DFT results

r²SCAN+rVV10 gives HgAu3I3 (C2/m) an E_form of 0.03 eV atom⁻¹. r2SCAN meta-GGA gives the (31-4) surface of ScTi2O5 (C2/c) a work function Φ of 4.16 eV. r²SCAN+rVV10 predicts that SrAu₂SiSe₄ (I222, orthorhombic) has a calculated energy band gap of 0.92 eV. Experiment gives Li2ZrO3 (C2/c) a smallest direct gap of 5.5 eV (powder, UV-vis diffuse reflectance). HSE06 hybrid DFT predicts that monoclinic Li2ZrO3 (C2/c) has a calculated lowest direct bandgap of 5.52 eV. r²SCAN+rVV10 predicts that Al₈BC₅ (Cm, monoclinic) has a magnetization M of 0.00 Bohr magnetons per atom. r2SCAN meta-GGA gives Ho₂NiSi (P2₁/m, monoclinic) an E_form of -0.69 eV atom⁻¹. r²SCAN+U predicts that Ca₂Ge₃O₈ (C2/m, monoclinic) has a four-phonon contribution to the total scattering rate of heat-carrying phonons at room temperature (BTE, r2SCAN+U) of 5.8 % and a r2SCAN+U lattice thermal conductivity at room temperature for a grain size of 50 nm, normalized to the bulk value of 53.9 %. linear response in PBEsol, with spin-orbit coupling predicts that TiTa₂Nb₂ (C2/m, monoclinic) has a λ with SOC of 1.41. r2SCAN meta-GGA predicts that Ta₅W₁₁ (Pm, monoclinic) has a shear modulus G of 124 GPa and a Young modulus of 324 GPa. AMSET without the carriers' screening of phonons (r²SCAN's bands fitted to HSE06's, with spin-orbit coupling) gives MgHfN₂ (I4₁/amd, tetragonal) a fraction of electron scattering due to polar phonons in the pure crystal at 600 K of 98 %, a best-to-worst-axis S²σ ratio at 600 K from AMSET, at the electron concentration that maximizes the best-axis S²σ of 5.3, a peak n-type thermoelectric power factor S²σ at 600 K along the most favorable axis, from AMSET of 5.9 μW/(cm K²), an electrical conductivity σ calculated with AMSET for 10¹⁹ cm⁻³ electron doping at 600 K of 82 S/cm and an electron mobility at n = 10¹⁹ cm⁻³ and 600 K (AMSET) of 51 cm² V⁻¹ s⁻¹. HSE06 hybrid DFT predicts that holmium aluminate (Pm-3m, cubic) (remark: 4f levels left out) has a calculated lowest direct bandgap of 5.17 eV and a bandgap calculated with spin–orbit coupling (SOC) of 4.45 eV. HSE06 hybrid DFT gives Sc2OSe2 (C2/m) a calculated energy band gap of 1.96 eV. Experimentally, NaBiTe2 (alloy, Fm-3m) has a thermal conductivity of 0.64 W/(m K) (300 K). r²SCAN+rVV10 gives NaBiTe2 (R-3m) a lattice thermal conductivity along the a axis at room temperature from the Boltzmann transport equation with r2SCAN of 1.62 W m⁻¹ K⁻¹, a lattice thermal cond. κ_latt ∥ b (T = 300 K, r2SCAN, Boltzmann eq.) of 1.62 W m⁻¹ K⁻¹, a c-axis phonon thermal conductivity κph at room temperature (Boltzmann transport equation, r²SCAN meta-GGA) of 0.95 W m⁻¹ K⁻¹, a Λ at κ_cum/κL = 0.5 (r2SCAN phonon BTE, 300 K) of 9.0 nm, a Tr(κL)/3 of the isotopically pure material at room temperature (BTE, r2SCAN functional) of 1.40 W m⁻¹ K⁻¹ and a τ_4ph⁻¹/τ_tot⁻¹ for heat-carrying modes (r2SCAN-BTE, T = 300 K) of 14.0 %. r2SCAN meta-GGA gives the (001) face of Rb₂Sb₄S₇ (P2₁/c, monoclinic) an E_vac − E_VBM of 4.59 eV. r²SCAN+rVV10 gives hafnium(IV) sulfate (Pnma, orthorhombic) a shear modulus G of 45 GPa and a Young modulus of 117 GPa. r²SCAN with the coupling to phonons predicts that Ti₂Mo₃ (R-3m, rhombohedral) (spin-orbit: if heavy) has an electronic heat capacity coefficient calculated with r2SCAN, after any correction for spin-orbit interaction of 18.62 mJ/(mol K²).